{"compound": "tetragonal bismuth copper oxyselenide", "space_group": "No. 129", "method": "r2SCAN+D3", "lattice constant a [Å]": 3.898, "lattice constant c [Å]": 8.941, "experiment": "a = 3.93, c = 8.932 Å (293 K, neutron powder diffraction)"}
{"compound": "Li3Al2", "space_group": "R-3m", "method": "PBEsol", "lattice constant a [Å]": 4.435, "lattice constant c [Å]": 13.978, "experiment": "a = 4.482, c = 14.18 Å (powder X-ray diffraction)"}
{"compound": "rock-salt ytterbium arsenide", "method": "SCAN", "volume [Å³/atom]": 24, "experiment": "volume = 23.12 Å³/atom (diffraction)"}
{"compound": "cubic perovskite potassium nickel trifluoride", "method": "r2SCAN", "spin moment of Ni [μB]": 1.69, "experiment": "ordered moment = 1.9 μB (perovskite, for Ni, neutron diffraction)"}
{"compound": "tetragonal BaMn2Sb2", "space_group": "No. 139", "method": "HSE06, corrected for spin-orbit coupling", "formation energy [eV/atom]": -0.8}
{"compound": "Ti2AlC MAX phase", "space_group": "No. 194", "method": "B3LYP", "elastic constant C33 [GPa]": 275, "elastic constant C44 [GPa]": 110, "elastic constant C66 [GPa]": 118}
{"compound": "rock-salt lanthanum monosulfide", "method": "vdW-DF3-opt2", "remark": "without LO-TO splitting", "highest zone-center phonon [cm-1]": 266}
{"compound": "monoclinic sodium trititanate", "space_group": "No. 11", "system": "r2SCAN-optimized structure", "method": "RPA", "cohesive energy [eV per atom]": 5.69}
{"compound": "hexagonal chromium monohydride", "method": "rVV10", "magnetic moment [μB/atom]": 0.0}
{"compound": "thortveitite-type Mn2P2O7", "space_group": "C2/m", "method": "r2SCAN+D3", "remark": "D3 may have made this false", "lattice constant a [Å]": 6.614, "lattice constant b [Å]": 8.532, "lattice constant c [Å]": 4.529, "cell angle β [degrees]": 102.64, "experiment": "a = 6.62, b = 8.578, c = 4.538 Å (powder, 296 K, X-ray diffraction, on the paper's own axes)"}
{"compound": "berthierite (FeSb2S4)", "space_group": "No. 62", "method": "revTPSS", "magnetic moment [μB/atom]": 0.0}
{"compound": "scheelite-type barium molybdate", "method": "B3LYP", "remark": "without LO-TO splitting", "highest zone-center phonon [cm-1]": 912, "experiment": "highest zone-centre phonon = 892 cm⁻¹ (spontaneous Raman)"}